How well do first-principles methods describe Rb3Y2(BO3)3 (Pna21)?

Volume. Experiment gives 14.88 Å³/atom (113 K, diffraction). Calculations give 15 Å³/atom with r2SCAN.